formula	space group	case	functional	volume [Å³/atom]	observed
hcp Cr	P6_3/mmc	-	DFT-HSE06	11.5	Cr (Im-3m): volume 11.99 Å³/atom (diffraction)
Ba2Pt4GeSb3	P-4m2	+0.8% biaxial strain in the (110) plane	DFT-r2SCAN	23.6	-
C6H13ClN2	Cmc21	-	HSE06+D3(BJ)	8.2	volume 8.63 Å³/atom (295 K, diffraction)
Mn6FeInO2	Fm-3m	-	DFT-r2SCAN	13.8	-
Rh2Al2Si	P-3m1	-	DFT-r2SCAN	14.8	-
Cu4In2Al2S6TeSe	P1	under an applied pressure of 2 GPa	DFT-HSE06	20.8	-
ZrRuCo4	F-43m	(001) in-plane biaxial strain of -2%	DFT-PBEsol	12.2	-
PdGa5	I4/mcm	-	DFT-r2SCAN	17.1	volume 17.33 Å³/atom (diffraction)
Ga2Al6N6AsP	Cm	+1% axial strain in the [100] direction	DFT-PBEsol	13.0	-
Cd3Zn4S3Te4	R3m	-	PET-OMat-S (machine-learned potential)	28.1	-
GdTaO4	I4_1/a	-	DFT-r2SCAN	12.8	GdTaO4 (P2/c): volume 12.61 Å³/atom (diffraction)
KAgC2N2	R-3m	-2% axial strain in the [1-100] direction	DFT-PBEsol	23.2	unstrained KAgC2N2 (P-31c): volume 23.02 Å³/atom (diffraction)